Calculated properties

crystal; symmetry; case; method; remark; calculated band gap [eV]; experimental value
scheelite-type ScVO4; I41/a; -; vdW-DF-cx; -; 2.50; ScVO4 (I41/amd): optical gap = 3.49 eV (77 K, lowest band of the luminescence excitation spectrum)
Co3FePd2 (10-10) surface; P-3m1, No. 164; 9.1-Å-thick slab; PBEsol; -; 0.00; -
AgBa2 (101) surface; I4/mmm, No. 139; 11.7-Å-thick slab; HSE06; -; 0.00; -
Al2B6Mg; -; (10-10)-oriented slab, ~14 Å thick ({11-20} of the parent hexagonal lattice); HSE06; -; 0.00; -
HfSn4Ti6 (10-11) surface; R-3m, No. 166; 14.3-Å-thick slab; HSE06; -; 0.00; -
Mo2S2SeTe; Pm, No. 6; nanosheet, 3 layers thick; HSE06+D3(BJ); -; 0.57; -
SrScAgTe3; P21/m; -; HISS+SOC; -; 1.12; -
BaPb2; Pnma; -; HSE06; doubtful: the gap is so narrow that the bands may be crossed or inverted; 0.11; -
Ti5NbCo6; Immm; (010) surface, 9.7 Å film; r2SCAN+rVV10; -; 0.00; -
TaCu; P4/nmm; (001) surface, 15.1 Å film; r2SCAN+SOC; -; 0.00; -
Zr3Sn; -; (001) film, about 10 Å thick, with Ge for the outermost Sn; r2SCAN; -; 0.00; -
Au3LaPt; Imm2, No. 44; -; HSE06; -; 0.00; -